First-principles data

GGA-PBEsol predicts that LaN (P63/mmc) has a cell volume per atom of 21 Å^3/atom. In the lab, LaN (Fm-3m) shows a volume of 18.62 Å³/atom (diffraction).
PET-MAD-S 1.6 (machine-learned potential) predicts that AlSe (No. 58) has a cell volume per atom of 26 Å^3/atom.